compound & space group & case & theory & result & experiment \\
\hline
Hg5SeS4 & R3m & (11-23) surface & r2SCAN & surface energy 0.25 J/m² & - \\
Bi2FeO6 & P42/mnm & - & r2SCAN+rVV10 & mean atomic volume 12.9 A^3/atom & - \\
Ca-Ni-Rh compound Ca$_{2}$NiRh$_{3}$ & R$\bar{3}$m, rhombohedral & (11$\bar{2}$3)-oriented surface, spin-paired calculation & r2SCAN & work function 3.51 eV & - \\
SrNb$_{8}$O$_{14}$ (strontium niobium oxide) & Pbam, orthorhombic & point defect F$_{i}$ & the study of a defect (r2SCAN, against HSE06's band edges) & E$_{f}$(defect) at E$_{F}$ = (E$_{V}$ + E$_{C}$)/2 for the most favorable chemical potentials 1.93 eV; interstitial formation energy at mid-gap (elemental reference) -2.27 eV & - \\
Cd8Zn3PtTe12 & P1 & - & r2SCAN+rVV10 & largest atomic magnetic moment 0.61 μB; saturation magnetization 0.00 T; lowest energy among non-FM spin configurations, referenced to FM -46 meV per magnetic atom & - \\
OsAl & Pm-3m & - & r2SCAN+rVV10 & mean atomic volume 13.4 A^3/atom & - \\
sulvanite-type Cu$_{3}$NbTe$_{4}$ & - & point defect v$_{Cu}^{×}$ & r2SCAN+rVV10 & net moment change per monovacancy (ΔM$_{vac}$) 0.00 μB & - \\
AgGa$_{2}$AsSe$_{2}$ & Cc, monoclinic & carriers: holes & HSE06 with spin-orbit coupling where it matters, averaged at 300 K, over all directions & ⟨m$_{h}$*⟩ (HSE06) 0.53 m₀ & - \\
SrHg$_{2}$Te$_{3}$ (strontium mercury telluride) & Cc, monoclinic & - & r2SCAN+rVV10 & calculated E$_{g}$ 0.83 eV & - \\
Zr-Co compound Zr$_{7}$Co$_{3}$ & P6$_{3}$mc, hexagonal & - & r2SCAN & bulk modulus B$_{0}$ 117 GPa & - \\
Ti-Nb-Mn compound Ti$_{5}$NbMn$_{4}$ & P4/mmm, tetragonal & spin-paired calculation & r2SCAN & E$_{form}$ -0.03 eV atom⁻¹ & - \\
HgGeTe & Pnma, orthorhombic & - & r2SCAN+rVV10 & crystal density 7.35 g/cm3; E$_{compound}$ − E$_{competing}$ phases 66 meV per atom; E$_{coh}$ 2.48 eV atom⁻¹; DOS at the Fermi level 0.01 per eV per atom & - \\
TaRhSn & F-43m & - & r2SCAN & net magnetic moment μ 0.00 Bohr magnetons per atom & - \\
KAsSe2 & Cc & - & r2SCAN & mean atomic volume 32.0 A^3/atom & KAsSe2 (P1): volume = 30.79 Å³/atom (diffraction) \\
Rb$_{2}$Ca(CO$_{3}$)$_{2}$ & R$\bar{3}$m, rhombohedral & - & r2SCAN & net magnetic moment μ 0.00 Bohr magnetons per atom & - \\
Mo2GaC MAX phase & P63/mmc & - & linear response in r2SCAN & electron-phonon coupling constant λ (r2SCAN) 0.86 & - \\